Simulation summary

| Compound | Space group | System | Theory | Remark | Result | expt. |
|---|---|---|---|---|---|---|
| Ti-Au-Zn compound TiAuZn2 | Fm-3m, cubic | - | PBEsol+DMFT | - | largest long-lived d-shell local moment in the paramagnetic state 0.652 Bohr magnetons; largest instantaneous d-electron local moment 1.902 Bohr magnetons; quasiparticle mass renormalisation 1.494 | - |
| cadmium indium selenide (CdIn2Se4) | I4_1/amd, tetragonal | Sn-for-In substitution, 1 in every 8 substituted | GGA-PBEsol | - | energy of substitution 0.6 eV | - |
| C40 CrSi2 | P6_222, hexagonal | - | evGW0@r2SCAN | - | calculated largest energy gap near the Fermi level 0.582 eV; calculated electronic gap between occupied and empty levels 0.582 eV | band gap 0.3 eV (approximate) |
| NbMo3S4Se4 | Pmm2 | Cl substituting for S (next to 3 Mo), 1 in 16 | r2SCAN+D3(BJ) | - | N(E) within ~0.4 eV of EF 0.262 states/eV per atom | - |
| yttrium scandium nitride (YSc4N5) | R-3m, rhombohedral | C-for-N substitution (site 1 of 3), 1 in every 15 substituted | r²SCAN | - | energy of substitution 4.3 eV | - |
| Mg2SiO4 | P-3m1, trigonal | Sn-for-Si substitution, with 12.5% tin | HISS | - | calculated largest energy gap near the Fermi level 6.807 eV; calculated electronic gap between occupied and empty levels 6.807 eV | undoped Mg2SiO4 (forsterite, Pnma): band gap 8.4 eV (single crystal) |
| strontium calcium oxide (Sr5CaO6) | C2/m, monoclinic | (010) surface, slab thickness = 16.1 Å | HSE12 | - | ionisation energy 4.1 eV | - |
| CaAu2GaGe | P4/nmm | (100) surface, 8.6 Å film | GGA-PBEsol | doubtful | N(E) within ~0.2 eV of EF 0.485 states/eV per atom | - |
| Sc-Ru-Co compound Sc4Ru3Co | I4/mmm, tetragonal | - | SevenNet-0 (machine-learned potential) | - | volume per atom 16 Å³/atom | - |
| IrAsTe | Pmn2_1, orthorhombic | (100) surface, slab thickness = 9.8 Å | TM | - | calculated bandgap 0.0 eV | - |
| Mg-La-Al compound Mg3LaAl8 | P3, trigonal | neutral Al vacancy (site 1 of 4), 36-atom host supercell | r²SCAN | - | average outward movement of the atoms coordinating the defect site -0.133 angstrom; maximum host-atom displacement 0.149 angstrom | - |
| Nb-Mo-Cr compound Nb4Mo3Cr | P4/mmm, tetragonal | (110) surface, slab thickness = 4.5 Å | GGA-PBEsol | - | N(E) within ~0.2 eV of EF 1.405 states/eV per atom; spin polarization near the Fermi level -2.91 %; largest local spin magnetic moment μ_spin 1.320 Bohr magnetons | - |
| Ta-W compound Ta2W | - | (001) slab, t ≈ 10 Å, outermost Ta atoms replaced with Nb | HSE | - | N(E) within ~0.2 eV of EF 0.608 states/eV per atom | - |
| Rb2P3 | Fmmm | - | r²SCAN | - | lattice parameter along the a axis 9.026 angstrom; lattice parameter b 9.679 angstrom; lattice parameter c 14.72 angstrom | a = 9.01, b = 9.641, c = 14.629 Å (diffraction, on the paper's own axes) |
| Ga3NAsSb | Imm2 | (100) surface, 7.5 Å film | LDA | doubtful: it includes the strain energy of another functional's geometry | surface energy per unit area 0.5 J m⁻² | - |
| Ir2CaSiGe | I4mm, tetragonal | - | GGA-PBEsol | - | softest optical mode frequency at q = 0 (negative if unstable) 124.3 cm^-1 | - |